Simulation summary

GaAlNSb (space group Pmc21) by MACE-MPA-0 (machine-learned potential) (remark: doubtful: it relaxed to a cell whose proportions differ from the given one's by over 8%) → mean atomic volume 18.6 Å^3/atom
BiInN2 (space group R-3m) by PET-OMat-S (machine-learned potential) → mean atomic volume 15.0 Å^3/atom
Ga2SeS (space group P-6m2) by rev-vdW-DF2 → mean atomic volume 23.3 Å^3/atom
MgZnO2 (space group Pmn21) by PBE → mean atomic volume 12.3 Å^3/atom
Hf2SiN4 (space group I-42d) by MACE-MPA-0+D3(BJ) (machine-learned potential) → mean atomic volume 12.1 Å^3/atom
SnSi7 (space group Pm) by PBE → mean atomic volume 22.1 Å^3/atom
TiTaN2 (space group P-6m2), at 8 GPa by LDA → mean atomic volume 9.5 Å^3/atom
SnGeSeTe (space group R3m) by optB88-vdW → mean atomic volume 29.7 Å^3/atom
Mn2SnMoO7 (space group Cm), +1% biaxial strain in the (001) plane by MACE-MPA-0 (machine-learned potential) (remark: doubtful: it relaxed to a cell whose proportions differ from the given one's by over 8%) → mean atomic volume 15.0 Å^3/atom
MgCd3ZnTe5 (space group Cm), +1% biaxial strain in the (001) plane by SevenNet-l3i5 (machine-learned potential) → mean atomic volume 34.9 Å^3/atom
LaTa3O9 (space group C2/m), +1.6% uniaxial strain along [001] by PBEsol → mean atomic volume 14.1 Å^3/atom [expt.: unstrained LaTa3O9 (Pnma): volume = 12.11 Å³/atom (diffraction)]
Ag2Cu2PF (space group P4mm) by r2SCAN → mean atomic volume 15.6 Å^3/atom
DyPtBi (space group F-43m) by PBE (remark: not the ground state) → mean atomic volume 26.0 Å^3/atom
PbTa2O6 (space group Pnma) by PET-OMAD-S (machine-learned potential) → mean atomic volume 13.3 Å^3/atom
antiperovskite Sc3InC by PET-MAD-S 1.6 (machine-learned potential) → mean atomic volume 18.7 Å^3/atom
LiBSiO4 (space group I-4) by SevenNet-l3i5 (machine-learned potential) → mean atomic volume 9.8 Å^3/atom [expt.: volume = 9.29 Å³/atom (diffraction)]
LiICl2 (space group R-3m), at 1.5 GPa by PBE+D3(BJ) → mean atomic volume 27.6 Å^3/atom
Hf2ZrMoO8 (space group P2) by PBE → mean atomic volume 14.0 Å^3/atom
Si7C6Ge (space group R3m) by GFN1-xTB (tight binding) → mean atomic volume 13.0 Å^3/atom
Zn3InGaO6 (space group R3m) by WC → mean atomic volume 11.9 Å^3/atom
TaNbTiSi6 (space group P2) by PBE → mean atomic volume 14.5 Å^3/atom
TaNbC2 (space group P-6m2) by PET-OMAD-S (machine-learned potential) → mean atomic volume 12.9 Å^3/atom
AlBNP (space group P3m1), -3% biaxial strain in the (0001) plane by PET-OMat-S (machine-learned potential) → mean atomic volume 11.1 Å^3/atom
B2 YRh by PBE → mean atomic volume 20.3 Å^3/atom [expt.: volume = 19.77 Å³/atom (diffraction)]
BeSe (space group P42/mnm) by revTPSS → mean atomic volume 18.1 Å^3/atom
SnSi2S6 (space group C2) by PBE → mean atomic volume 24.5 Å^3/atom
face-centered cubic Zr by EAM (force field) → mean atomic volume 23.5 Å^3/atom [expt.: Zr (Im-3m): volume = 23.72 Å³/atom (diffraction)]
WGe2 (space group I4/mmm), +0.5% biaxial strain in the (100) plane by PBE → mean atomic volume 15.5 Å^3/atom
Co8Sb3As (space group P4mm) by PBEsol → mean atomic volume 13.4 Å^3/atom
Ti3Sn (space group Pm-3m) by PET-MAD-S 1.6 (machine-learned potential) → mean atomic volume 18.0 Å^3/atom
ScAlO3 (space group R3), -1.5% biaxial strain in the (0001) plane by PBEsol → mean atomic volume 9.8 Å^3/atom [expt.: unstrained ScAlO3 (Pnma): volume = 9.30 Å³/atom (diffraction)]
GeSiCSn (space group Pm) by PET-OMat-S (machine-learned potential) → mean atomic volume 18.9 Å^3/atom